Calculations on SrZnIn2Sn (I4mm) with HSE (remark: doubtful: it includes the strain energy of another functional's geometry) yield a formation energy of -0.35 eV per atom.

With PBEsol+DMFT, we obtain for intermetallic MoCoRhGa (P4/nmm) ((1+1) SL) a largest lasting moment of a d shell in the paramagnet of 0.452 μB, a largest instantaneous moment of a d shell of 1.778 μB and a mass enhancement of the quasiparticles of 1.521.

With GGA-PBEsol, we obtain for Zr8TeSe2S (Cm) (1 + 1 superlattice) a volume of 21.4 Å³ per atom.

With PET-OMat-S (machine-learned potential), we obtain for SrNiAu2 (R3m) a formation energy of -0.38 eV per atom.

Calculations on zinc-blende HgSe with CHGNet 0.3.0 (machine-learned potential) yield a bulk modulus of 45 GPa. Measurements on it find a bulk modulus of 51.6 GPa (zinc blende, high-pressure elastic constant measurement).

Calculations on NbSeSH (R3m) ((2+2) SL) with SevenNet-0+D3(BJ) (machine-learned potential) yield a bulk modulus of 74 GPa.

Calculations on the hafnium titanium carbide HfTiC (R3m) ((1+1) SL) with r²SCAN yield a formation energy of -0.78 eV per atom.

Calculations on BaCaPt4Bi2Sb2 (P21/m) (2 + 2 superlattice) with r²SCAN yield a density of 10.93 g/cm³, a mean distance to the nearest neighbour of 2.784 Å, a lattice constant a of 4.932 Å, a lattice constant b of 4.714 Å, a lattice constant c of 21.27 Å and a β of the conventional cell of 95.58 °.

Calculations on CdCN2 (R-3m) with HSE03 yield a median energy of the optical transitions of 8.212 eV.

Calculations on Ga2AlBP3Sb (P3m1) ((2+2) SL) with GGA-PBEsol yield a formation energy of -0.06 eV per atom.

With LDA+U, we obtain for AgFeCl3I (P1) a largest spin moment on one atom of 3.942 μB.

With mTASK, we obtain for LiNbO3-type ZnGeO3 (R3c) a median energy of the optical transitions of 12.16 eV.

With HSE, we obtain for Li4CaPbP2H2 (Amm2) (1 + 1 superlattice) (remark: doubtful: it includes the strain energy of another functional's geometry) a formation energy of -0.54 eV per atom.

With rSCAN, we obtain for intermetallic PtAg3 (Pm-3m) a theoretical band gap of 0.00 eV.

With GGA-PBEsol, we obtain for LaCoGe2Si (I4mm) a density of states within about 0.4 eV of the Fermi level of 0.376 states/eV per atom and a highest zone-centre vibration of the computed cell of 372.9 cm⁻¹.

Calculations on the potassium erbium oxide KErO2 (R-3m) with r²SCAN yield a net magnetic moment of 0.75 μB per atom.

With mBEEF, we obtain for MnFeNi4GaSi (P4/mmm) (1 + 1 superlattice) a net magnetic moment of 1.09 μB per atom.

Calculations on intermetallic PuSn2 (P6/mmm) with GGA-PBEsol yield a density of states within about 0.4 eV of the Fermi level of 2.129 states/eV per atom, a spin polarisation near the Fermi level of 70.33 % and a largest spin moment on one atom of 5.484 μB.

With MACE-MPA-0 (machine-learned potential), we obtain for intermetallic MoCr5Al2 (P-4m2) a volume of 12.9 Å³ per atom.

With MACE-MPA-0 (machine-learned potential), we obtain for LiBS2 (I-42d) a volume of 14.9 Å³ per atom.

With GGA-PBEsol, we obtain for ordered Ta0.5Nb0.5Co4Cu (P-4m2) ((1+1) SL) a net magnetic moment of 0.38 μB per atom.

Calculations on ordered Mg2Zn1.5Cd1.5Co (R-3m) ((1+1) SL) with MACE-MPA-0 (machine-learned potential) yield a bulk modulus of 71 GPa.

Calculations on Ti3Sn (Pm-3m) with r²SCAN yield a volume of 18.0 Å³ per atom.

With PBEsol+SOC, we obtain for hcp Ni (P63/mmc) a net magnetic moment of 0.63 μB per atom. Experimentally, Ni (Fm-3m) has a saturation moment per atom of 0.6 μB (bulk value).